First-principles data

- La2Cu3Ga6 (P31m, trigonal), V(Ga)[0] (3-fold site), 33 atoms per supercell, pure elements as reference: DFT (PBEsol) E_form 2.02 eV
- hexagonal GST-147, Mg(Sb) (site 1 of 2), substitution level 1/16: hybrid DFT (HSE06) calculated width of the largest electronic gap close to EF 0.565 eV, calculated energy gap between occupied and unoccupied states 0.000 eV [experiment: GeSb4Te7 (amorphous): optical gap 0.5 eV (film, optical transmission)]
- In5PAs4 (Imm2, orthorhombic), (100) facet, thickness t = 6.4 Å: MS0 electron affinity (EA) 4.42 eV
- Hf2ZrS4Se2 (P1, triclinic), Ti(Zr), substitution level 1/4: r²SCAN+D3(BJ)-ATM energy of substitution 1.01 eV
- ZrRuP (zirconium ruthenium phosphide) (P31m, trigonal), V(P)[0] (next to 6 Ru and 3 Zr), 27 atoms per supercell, pure elements as reference: DFT (PBEsol) E_form 2.71 eV
- PoSbBr (P3m1), Sc substituting for Po, 1 in 9: rVV10 total spin magnetic moment of the cell 1 μB, maximum local spin moment 0.132 μB
- La2Ni4GeSi3 (P-4m2, tetragonal), La(Ni)[0] (site 2 of 3), 30 atoms per supercell, pure elements as reference: DFT (r2SCAN) E_form 3.04 eV
- Zr2TiS6 (C2/m, monoclinic), 2D form, 1-layer: HISS calculated band gap 1.92 eV
- AuZnGe (F-43m), (110) surface, 10.7 Å film: hybrid DFT (HSE06) workfunction 4.68 eV
- In2Al2PSbAs2 (Cmm2, orthorhombic): DFT (PBEsol) calculated band gap 0.35 eV
- SrMg11Ni (C2/m, monoclinic): DFT (r2SCAN) D(E) averaged from about 0.4 eV below to about 0.4 eV above EF 0.514 states/eV per atom
- TiRh4ZnInGa (I-4m2, tetragonal): PET-MAD-S 1.6 (machine-learned potential) compression modulus 176 GPa
- BeCdZn2S4 (R3m, rhombohedral), Zn(Be)[0], 32 atoms per supercell, pure elements as reference: hybrid DFT (HSE06) (remark: doubtful: it includes the strain energy of another functional's geometry) E_form 0.03 eV
- Ca2MgRh3, slab model of the (10-10) surface, approximately 10 Å thick, indexed in the ordered unit cell, with La on the outermost Ca sites: DFT (r2SCAN) workfunction 2.70 eV
- Mg2Sc2Ag3Zn (P-4m2, tetragonal): DFT (PBEsol) D(E) averaged from about 0.4 eV below to about 0.4 eV above EF 0.577 states/eV per atom, G_Hill 33.31 GPa, Young's modulus (Voigt–Reuss–Hill average) 87.91 GPa, single-crystal elastic constant C11 140.4 GPa, single-crystal elastic constant C12 32.32 GPa, single-crystal elastic constant C13 70.41 GPa
- BaNb2O6 (barium metaniobate) (Pbam, orthorhombic): DFT (r2SCAN) calculated width of the largest electronic gap close to EF 3.086 eV, calculated energy gap between occupied and unoccupied states 3.086 eV [experiment: BaNb2O6 (C2221): band gap 3.84 eV (powder, diffuse reflectance)]
- In5Ga2As2Sb5 (R3m), neutral Sb vacancy (site 1 of 5), 42-atom cell, from the pure elements: DFT (r2SCAN) E_form 2.21 eV
- Sr2Pd2Bi3 (C2/m, monoclinic), (100) facet, thickness t = 10.6 Å: PET-MAD-S 1.6 (machine-learned potential) surface energy γ 0.43 J/m^2
- NaLa2IrO6 (P21/c), neutral O vacancy (site 3 of 3), 40-atom cell: hybrid DFT (HSE06) calculated width of the largest electronic gap close to EF 1.705 eV, calculated energy gap between occupied and unoccupied states 0.631 eV, total spin magnetic moment of the cell 6 μB, maximum local spin moment 1.048 μB
- Sr3CaSe4 (Pm-3m, cubic): HSEsol (remark: doubtful: it includes the strain energy of another functional's geometry) enthalpy of mixing ΔH_mix from the Fm-3m end members SrSe and CaSe 19.02 meV/atom
- TiNi5 (Cmmm, orthorhombic): SOGGA D(E) averaged from about 0.4 eV below to about 0.4 eV above EF 1.099 states/eV per atom
- KHS (#160), Rb incorporated on the K sublattice, 1 out of 12: hybrid DFT (HSE06) (remark: doubtful: it includes the strain energy of another functional's geometry) energy of substitution 0.05 eV
- Zr6CoIn2 (P-62m, hexagonal), Ta(Zr) (13-fold site), substitution level 1/18: hybrid DFT (HSE06) energy of substitution 0.81 eV
- Hf4NbC4N (R-3m, rhombohedral), Ta(Hf) (next to 6 C), substitution level 1/16: DFT (PBEsol) D(E) averaged from about 0.4 eV below to about 0.4 eV above EF 0.240 states/eV per atom